First-principles data

K2CaI3Br in Cm / PBEsol / formation enthalpy -1.8 eV/atom
Na2Pd3O4 in Immm / PBEsol / formation enthalpy -0.9 eV/atom
K5AuO2S in P4/mmm / PBEsol / formation enthalpy -1.1 eV/atom
RuCo5 in P-62m / optB88-vdW (remark: doubtful: it includes the strain energy of another functional's geometry) / formation enthalpy 0.1 eV/atom
Ru4HfSi3 in Im-3m / HSE06 (remark: doubtful: it includes the strain energy of another functional's geometry) / formation enthalpy -0.9 eV/atom
Ge2BiGaTe5 in Cm / HSE06 / formation enthalpy -0.1 eV/atom
ZrTi2InB in P4/mmm / r²SCAN / formation enthalpy -0.5 eV/atom
K2NaLiTeSe in I212121 / r²SCAN / formation enthalpy -1.3 eV/atom
CaAl2Te4 in P4/nbm / LDA (remark: doubtful: it includes the strain energy of another functional's geometry) / formation enthalpy -0.8 eV/atom
Sr2MgBN3 in P4/mmm / rSCAN / formation enthalpy -0.9 eV/atom
TaAlN in P4/nmm / PBEsol / formation enthalpy -0.7 eV/atom
ordered Ta0.75Nb0.25As in C2 / PET-OMat-S (machine-learned potential) / formation enthalpy -0.6 eV/atom
Cd2SnSiAs4 in I-4 / PET-OMAD-S (machine-learned potential) / formation enthalpy -0.1 eV/atom
Zn2SnGePAs3 in P1 / PBEsol+D3(BJ) / formation enthalpy -0.1 eV/atom
Ni2CuAl2 in P3m1 / HSE06 / formation enthalpy -0.4 eV/atom
Zr3Se2 in I4/mmm / rVV10 / formation enthalpy -1.0 eV/atom
Ni6Cu2C in Fm-3m / HSE06 / formation enthalpy 0.1 eV/atom
SrGe2Se3 in P-3m1 / r²SCAN / formation enthalpy -0.8 eV/atom
VTa2NbC4 in Cmmm / r2SCAN+SOC (remark: doubtful: it includes the strain energy of another functional's geometry) / formation enthalpy -0.7 eV/atom
Pd7In in Fm-3m / HSE06 / formation enthalpy -0.3 eV/atom
Sr2N2H in C2/c / r²SCAN / formation enthalpy -0.7 eV/atom
Cs2AuAs in Cmcm / rSCAN (remark: doubtful: it includes the strain energy of another functional's geometry) / formation enthalpy -0.6 eV/atom
Ba4N2FBr in R-3m / PET-MAD-S 1.6 (machine-learned potential) / formation enthalpy -1.8 eV/atom
BaSrCaF6 in Imm2 / r2SCAN+D3(BJ)-ATM / formation enthalpy -4.2 eV/atom
Ru3AgNi2 in P3m1 / BEEF-vdW / formation enthalpy 0.2 eV/atom
W2P3 in P-6m2 / mBEEF / formation enthalpy -0.3 eV/atom
CaLaPt4 in Immm / r²SCAN / formation enthalpy -1.0 eV/atom
Zn3GaAl in P63mc / HSE06 (remark: doubtful: it includes the strain energy of another functional's geometry) / formation enthalpy 0.0 eV/atom
Ba3Hf3Sb5P in Cm / r²SCAN / formation enthalpy -1.0 eV/atom
MgGa2 in P-62m / PBEsol / formation enthalpy -0.1 eV/atom; vs experimental value: MgGa2 (phase not stated): formation enthalpy -34.2 kJ/mol, or -0.11815 eV/atom (referred to solid Mg and solid Ga)
lanthanum trialuminide in Pm-3m / vdW-DF2 / formation enthalpy -0.3 eV/atom; vs experimental value: LaAl3 (P63/mmc): formation enthalpy -176 kJ/mol (powder, direct calorimetry)
ScAg5 in P4/mmm / r2SCAN+rVV10 (remark: doubtful: it includes the strain energy of another functional's geometry) / formation enthalpy -0.1 eV/atom